compound & symmetry & case & expt. & method & volume [Å3/atom] \\
\hline
ZrAg2In4 & P4/mmm & - & - & LDA & 20.8 \\
silver metaborate & C2/m & - & - & r2SCAN+rVV10 & 12.0 \\
Au$_2$CuPd$_2$Sn & R3m & - & - & HSE06 & 17.5 \\
AuAlS$_2$ & P4$_2$/m & - & - & MACE-MPA-0+D3(BJ) (machine-learned potential) & 23.6 \\
magnesium metasilicate & C2/m & (001) plane strained biaxially by +1.6% & unstrained MgSiO3 (Pbca): volume = 10.39 Å³/atom (diffraction) & PET-OMAD-S+D3(BJ) (machine-learned potential) & 10.1 \\
L10 NiFe & P4/mmm & +1.5% uniaxial strain along [100] & unstrained NiFe (P4/mmm): volume = 11.49 Å³/atom (diffraction) & MACE-MPA-0 (machine-learned potential) & 11.5 \\
ZrSSe & P21/m & - & - & PET-OMAD-S+D3(BJ) (machine-learned potential) & 21.6 \\
YScCu$_2$Ga$_2$ & P$\bar{3}$m1 & - & - & SevenNet-0 (machine-learned potential) & 17.8 \\
ScSi$_2$NbO$_8$ & I$\bar{4}$ & - & - & PET-OMat-S+D3(BJ) (machine-learned potential) & 9.5 \\
CaZrIr$_2$ & P4/mmm & - & - & PET-OMat-S (machine-learned potential) & 19.2 \\
Sc$_2$Te & P6$_3$mc & - & - & LDA & 24.5 \\
MoPt2 & Immm & - & volume = 15.06 Å³/atom (diffraction) & PET-OMat-S (machine-learned potential) & 15.4 \\
In2AgSn2 & P-3m1 & - & - & AM05 & 25.7 \\
orthorhombic silicon disulfide & Ibam & -1% [100] uniaxial strain & unstrained SiS2 (Ibam): volume = 24.65 Å³/atom (diffraction) & rev-vdW-DF2 & 24.0 \\
Pd$_3$FeCu$_2$ & P4/mmm & - & - & PBEsol & 13.2 \\
Ge$_3$S$_2$Se$_4$ & P3m1 & - & - & r2SCAN+D3(BJ) & 21.8 \\